According to r²SCAN+rVV10, NaGeNSe [Pca21] has a formation energy per atom of -0.65 eV per atom.
According to r²SCAN+rVV10, Rb4Sb2O5 [P2_1/m] has a ρ of 4.43 g/cm³, an energy above the convex hull of competing phases of -11 meV atom⁻¹ and an E_coh of 3.80 eV per atom.
At the r²SCAN+rVV10 level, nickel bismuth bromide (NiBi6Br) [Cm] shows a cell volume per atom of 31.5 Å³ per atom.
At the HSE06 level, rubidium sodium germanide (Rb3NaGe4) [P-4m2] shows a theoretical energy band gap of 0.30 eV.
According to PBEsol, lanthanum aluminum silicide (La2AlSi2) [Immm] has a formation energy per atom of -0.67 eV per atom.
According to r²SCAN, Sm3CuGeS7 [P63] (remark: 4f moments left out) has a net spin moment of 0.00 μB per atom.
At the r²SCAN level, rutile-type zirconium dioxide [P4_2/mnm] shows an electron effective mass of 0.99 m₀.
According to r²SCAN+rVV10 with independent particles and G0W0's gap, at long wavelengths, CsGeBr2Cl [Cmcm] (gap: G0W0, wavelength: 589, thickness: 500) has an index of refraction n(λ → ∞) at the independent-particle level of 2.02 and an IPA birefringence Δn(0) in the static limit of 0.066.
At the r²SCAN level, Eu2Os3B5 [C2] shows a cell volume per atom of 14.3 Å³ per atom. In experiments on it, the volume is 14.34 Å³/atom (diffraction).
At the PET-OMAD, anharmonic (SCPH), static frequency at 300 K (on a structure that the potential relaxed and DFT didn't) level, LiGe2SbTe4 [Cmmm] (temperature: 300) shows a static frequency of the lowest-lying zone-centre optic mode at room temperature by SCPH with a machine-learning interatomic potential of -5 1/cm.
At the r²SCAN+U, averaged at 300 K level, double perovskite Ca2CrSbO6 shows an avg. mh* of 2.60 m₀.
At the r²SCAN, from the optical spectrum level, calcium ruthenium phosphide (CaRu2P2) [I4/mmm] (wavelength: 633, thickness: 10) shows a ħω_p (Drude) of 4.20 eV.
At the r²SCAN+rVV10 level, magnesium cadmium arsenide (Mg5CdAs) [P4/mmm] shows a cell volume per atom of 21.7 Å³ per atom.
According to vdW-DF-cx, tantalum tungsten telluride (TaW2Te6) [Cm] has a cell volume per atom of 25.0 Å³ per atom.
According to r²SCAN+D4, averaged at 300 K, cadmium diarsenide (CdAs2) [I4_122] has an avg. mh* of 0.50 m₀. In the lab, it shows a hole mass of 0.094 m_e (along c, cyclotron resonance).
At the r²SCAN+D3 level, CaSiAsBr3 [P3m1] shows a cell volume per atom of 28.6 Å³ per atom.